DFT results

We ran DFT-PBE on GaBAs2 (space group R3m) and found that its frequency of the lowest Γ-point optical mode (negative values denote imaginary frequencies) is 80.75 1/cm.
Measurements on unstrained CdGa2O4 (Fd-3m) find a band gap of 3.5 eV (powder, diffuse reflectance). We ran DFT-r2SCAN on spinel CdGa2O4 (space group Fd-3m) (+1% biaxial strain in the (001) plane) and found that its theoretical lowest direct bandgap is 2.358 eV.
When AsP (space group Cmc2_1) is calculated with rev-vdW-DF2, the average volume per atom is 21 Å³/atom.
We ran DFT-PBE on HfZr2TiO8 (space group Cm) (+0.75% uniaxial strain along [100]) and found that its E_strain is 0.228 meV atom⁻¹ and its σ_uniaxial (tensile > 0) is 0.798 GPa.
When TiVO4 (space group P2_1/c) is calculated with revTPSS (remark: doubtful: it includes the strain energy of another functional's geometry), the enthalpy of formation is -2.6 eV per atom.
When NbOI2 (space group C2) (-2% uniaxial strain along [001]) is calculated with DFT (LDA) (remark: doubtful), the E_strain is 3.184 meV atom⁻¹ and the σ_uniaxial (tensile > 0) is -2.006 GPa.
When CdHgBe3Se5 (space group Imm2) is calculated with PET-MAD-S 1.6 (machine-learned potential), the average volume per atom is 21 Å³/atom.
When Pb3ZrHf2O9 (space group Pmm2) is calculated with r2SCAN+rVV10, the enthalpy of formation is -2.8 eV per atom.
We ran PBE0@PBE on InGaAl2O6 (space group Cm) and found that its theoretical E_gap is 5.2 eV.
When MgPbBi2 (space group P4/mmm) ((001) plane strained biaxially by +1.2%) is calculated with DFT-PBEsol, the average volume per atom is 29 Å³/atom.
We ran DFT (LDA) on Ti6GaBSb (space group P-6) (+1% uniaxial strain along [0001]) and found that its N(E) within ~0.2 eV of E_F is 0.709 states/eV per atom.
We ran DFT-PBEsol on rhombohedral LaAlO3 (space group R-3c) and found that its energy relative to the Imma phase is 0.04 meV atom⁻¹.
When Co2SeS (space group P-6m2) is calculated with DFT-PBEsol, the N(E) within ~0.2 eV of E_F is 0.858 states/eV per atom, the Fermi-surface average of v_F is 2.770 10⁵ m/s, the G_VRH is 34.26 GPa, the modulus of elasticity (Hill average) is 96.29 GPa, the single-crystal elastic constant C11 is 239.0 GPa and the single-crystal elastic constant C12 is 128.8 GPa.
We ran DFT-PBEsol on NbNi2Zn (space group P4/mmm) and found that its average volume per atom is 13 Å³/atom.
We ran r2SCAN+D3(BJ) on brucite-type H2CdO2 ((0001) plane strained biaxially by +0.5%) and found that its out-of-plane strain normal to (0001) is -0.451 %.
We ran DFT-PBEsol on CdZnW2O8 (space group P2) and found that its enthalpy of formation is -1.9 eV per atom.